formula, space group, theory, average volume per atom [Å³/atom], experiment
ThIr2Al, R-3m, DFT-r2SCAN, 18.1, -
LiMgSb, No. 186, r2SCAN+rVV10, 24.0, -
Ta4C3, Pm-3m, DFT-r2SCAN, 12.4, -
Na₃CoF₆, No. 14, r2SCAN+U, 12.1, -
HfHg, No. 123, DFT-r2SCAN, 20.7, -
TiPdP, No. 62, DFT-r2SCAN, 14.4, -
vacancy-ordered double perovskite K₂TiCl₆, -, r2SCAN+rVV10, 25.2, volume = 26.08 Å³/atom (diffraction)
PbO, P21/m, r2SCAN+rVV10, 19.4, PbO (P4/nmm): volume = 19.64 Å³/atom (diffraction)
Li2TlDyO4, I-4m2, DFT-r2SCAN, 12.0, -
Lu2Cu2HgSe5, R3m, DFT-HSE06, 24.1, -
SrAu₂Si₂, No. 139, DFT-PBEsol, 20.2, volume = 19.36 Å³/atom (diffraction)
LuPd2Sn, Fm-3m, DFT-r2SCAN, 18.5, volume = 18.34 Å³/atom (diffraction)
MgZnSe2, I-42d, r2SCAN+rVV10, 24.2, -
KTaW₂O₉, No. 8, DFT-r2SCAN, 14.4, -
NaCaAg₂Te₄, No. 107, r2SCAN+rVV10, 26.8, -
TbTl₉, No. 123, DFT-r2SCAN, 29.2, -
KLiO, No. 64, DFT-r2SCAN, 14.5, -
Ti₂W₄Tc, No. 166, DFT-r2SCAN, 15.6, -
Nb4WSnC4, P-6m2, DFT-r2SCAN, 12.8, -
NaAu, No. 194, DFT-r2SCAN, 21.2, -
BiCdSe, R-3m, r2SCAN+rVV10, 31.3, -
SrAuGe, P63/mmc, DFT-r2SCAN, 25.5, -
CaLuNiH5, I4mm, DFT-r2SCAN, 9.5, -
Na₂SiN₂, No. 72, DFT-r2SCAN, 12.4, -
HgGaF₄, No. 2, DFT-r2SCAN, 15.3, -
rocksalt CaTe, No. 225, DFT-HSE06, 32.5, volume = 31.93 Å³/atom (diffraction)
HfVSi, I4/mmm, DFT-r2SCAN, 15.9, -
BaNb₂O₅, No. 119, DFT-r2SCAN, 12.9, -
Li₅Cu₂Ge₂, No. 164, r2SCAN+rVV10, 13.6, -
MgIn3AsTe4, Cm, DFT-PBE, 35.5, -
ThAu₂Pb, No. 225, DFT-r2SCAN, 23.8, -
LiPSe2, Cc, DFT-r2SCAN, 21.9, -